First-principles data

| Compound | Symmetry | Functional | Remark | Result | lab value |
|---|---|---|---|---|---|
| K₃Ta₂AsS₁₁ | Cc | DFT-PBEsol | - | unit-cell parameter a 14.277 Å; cell parameter along the b axis 12.515 Å; c lattice constant 9.361 Å; ∠(a, c) 99.46 ° | - |
| Bi₇O₅F₁₁ | C2 | BLYP | - | heat of formation -2.06 eV atom⁻¹ | - |
| Na₂ZnSn₂S₆ | Fdd2 | vdW-DF2 | - | calculated smallest direct band-gap energy E_g,dir 1.32 eV | band gap 2.71 eV (orthorhombic) |
| FeB-type ThSi | - | PBE0 | - | unit-cell parameter a 7.907 Å; cell parameter along the b axis 4.145 Å; c lattice constant 5.908 Å | a = 7.88, b = 4.15, c = 5.89 Å (diffraction, on the paper's own axes) |
| CsTmCdTe₃ | Cmcm | PBE0 | 4f levels left out | calculated VBM–CBM gap 2.93 eV | band gap 2.01 eV (orthorhombic) |
| spinel FeCr₂S₄ | Fd3̄m | DFT (LDA) | - | magnetic moment per atom 0.30 μB per atom | saturation moment per atom 0.2686 μB (normal spinel, single crystal, 4.2 K, SQUID magnetometry) |
| Cs₂In₂(Te₄O₁₀)(TeO₃)₂ | P1̄ | PBE0 | - | mean atomic volume 18.9 A^3/atom | volume 17.95 Å³/atom (298 K, diffraction) |
| Y₅Sn₃ | P6₃/mcm | PBE+D3 | - | unit-cell parameter a 8.885 Å; c lattice constant 6.481 Å | a = 8.902, c = 6.536 Å (hexagonal, hP16) |